hybrid DFT (HSE06) run on trigonal Sr2LaFe3O9 (P-3m1), ε_biax = +1% in the (0001) plane, all other strains zero finished: calculated energy band gap = 0.00 eV
LAK run on trigonal GaAlNBi (P3m1) finished: calculated energy band gap = 0.00 eV
r2SCAN+rVV10 run on tetragonal TiPdAu (I4mm), -1% strain applied along the [110] axis finished: calculated energy band gap = 0.00 eV
hybrid DFT (HSE06) run on SrPbH2O2ClBr (P3m1), +1.6% uniaxial strain along [11-20], other dimensions held finished: calculated energy band gap = 4.10 eV
DFT (LDA) run on triclinic C16H4Cl4As4 (P-1), P = 1.5 GPa finished: calculated energy band gap = 0.00 eV
revPBE0 run on cubic SrTiPb2O6 (F-43m) finished: calculated energy band gap = 4.19 eV
SOGGA11 run on tetragonal Sc3ZrPt2 (P4/mmm) finished: calculated energy band gap = 0.00 eV
DFT (LDA) run on tetragonal MgPbHg2Te4 (I-42m), same cell size and shape as MgCdHg2Te4 (remark: doubtful: the gap is so narrow that the bands may be crossed or inverted) finished: calculated energy band gap = 0.06 eV
SCAN run on triclinic KHSO3 (P-1), same cell size and shape as KHSeO3 finished: calculated energy band gap = 5.31 eV
hybrid DFT (HSE06) run on tetragonal FeNi5As (P4/mmm), P = 5 GPa finished: calculated energy band gap = 0.00 eV
vdW-DF3-opt1 run on monoclinic AuCoS2 (P2/c) finished: calculated energy band gap = 0.00 eV
DFT (r2SCAN) run on tetragonal BaLaFe2O5 (P4/mmm) finished: calculated energy band gap = 0.00 eV
SCAN run on Ni2SiGe (Fm-3m), at 8 GPa finished: calculated energy band gap = 0.00 eV
HSEsol run on hexagonal La2ScAlO6 (P-6m2) finished: calculated energy band gap = 2.89 eV
RS-DDH run on tetragonal ordered In0.2Al0.8Sb0.8As0.2 (I-4) finished: calculated energy band gap = 1.56 eV
TASK run on monoclinic ordered In0.2Ga0.8As (Cm) finished: calculated energy band gap = 1.23 eV [experiment: In0.2Ga0.8As (alloy, F-43m): band gap = 1.13 eV (film, 300 K, direct; epitaxial single crystal on (100) GaAs, n = 1e17-1e18 cm-3, electroreflectance)]
rev-vdW-DF2 run on orthorhombic hafnium pentatelluride (Cmcm), +3% uniaxial deformation along [001], cell otherwise fixed finished: calculated energy band gap = 0.00 eV [experiment: unstrained HfTe5 (Cmcm): band gap = 0.02 eV (single crystal, Arrhenius fit of resistance)]
PBEsol+DMFT run on cubic FeNi3S4 (P-43m), (001) plane strained biaxially by +2% finished: calculated energy band gap = 0.00 eV
HSEsol run on tetragonal RhPt8 (I4/mmm), +1.5% strain applied along the [001] axis finished: calculated energy band gap = 0.00 eV
hybrid DFT (HSE06) run on Fe2Co (P-3m1) finished: calculated energy band gap = 0.00 eV
hybrid DFT (HSE06) run on SbGaO2Se (P4mm), +0.75% biaxial strain in the (001) plane finished: calculated energy band gap = 1.46 eV
DD-r2SCANH run on triclinic CH7Ga3O (P-1), P = 1.5 GPa finished: calculated energy band gap = 4.25 eV
DFT (LDA) run on trigonal LiScSe2 (P3m1) finished: calculated energy band gap = 1.22 eV
DFT (PBEsol) run on Cd6SnSSe6 (R3m), on the lattice of Pb6SnSSe6 (remark: doubtful: a control may not isolate what it is meant to, or may not be quite as described) finished: calculated energy band gap = 0.00 eV